Formula	Space group	Functional	Shear modulus μ [GPa]	Young modulus [GPa]	lab value
rhombohedral C60 polymer (carbon)	R$\bar{3}$m	r2SCAN+rVV10	41	98	C (diamond, Fd-3m): shear modulus 532.6 GPa (single crystal, GHz-ultrasonic interferometry), Young's modulus 1000 GPa (type IIa)
monoclinic Be$_{2}$Pd$_{3}$Pr	C2/m	r²SCAN	41	110	-
ReSi4V	P21/m, #11	r²SCAN	159	378	-
tetragonal silver metagermanate (Ag$_{2}$GeO$_{3}$)	I4/m	r²SCAN	14	37	-
V2CN	P63/mmc	r²SCAN	206	512	-
monoclinic Pd$_{6}$B	C2	r²SCAN	41	114	-
tetragonal Ga$_{2}$Pd$_{5}$Th	I4/mmm	r²SCAN	48	131	-
Ca7TiN6	Ibam	r²SCAN	49	125	-
cubic Rh$_{7}$Mg$_{4}$Sb$_{6}$	Im$\bar{3}$m	r2SCAN+rVV10	69	177	-
monoclinic SnNi$_{2}$Se$_{3}$	P2$_{1}$	r²SCAN	46	115	-
hexagonal OsMg$_{2}$Si	P6$_{3}$/mmc	r²SCAN	61	155	-
triclinic Mo$_{2}$NaO$_{5}$	P$\bar{1}$	r²SCAN	64	163	-
CaCu3O4	Pm-3n	r²SCAN	71	186	-
trigonal GeNb$_{3}$N$_{4}$	P$\bar{3}$m1	r²SCAN	106	276	-
orthorhombic calcium metaborate (CaB$_{2}$O$_{4}$)	Pbcn	r²SCAN	41	106	-
tetragonal SnMgLiNaSe$_{4}$	I$\bar{4}$	r2SCAN+rVV10	9	24	-
triclinic Te$_{3}$SO$_{12}$	P$\bar{1}$	r²SCAN	46	103	-
hexagonal Re$_{10}$VTiN$_{6}$	P$\bar{6}$m2	r²SCAN	238	596	-
Ta2Se3	P21/m	r²SCAN	46	114	-
tetragonal Ti$_{4}$PtO$_{10}$	P4$_{2}$/mnm	r2SCAN+U	107	280	-
CaYAlO4	I4mm	r²SCAN	116	287	-
monoclinic Al$_{7}$Au$_{24}$La$_{16}$Sr	Cm	r²SCAN	22	59	-
PtTl2	I4/mcm	r2SCAN+rVV10	26	70	-
InGaSb2	Pmc21	r2SCAN+rVV10	27	69	-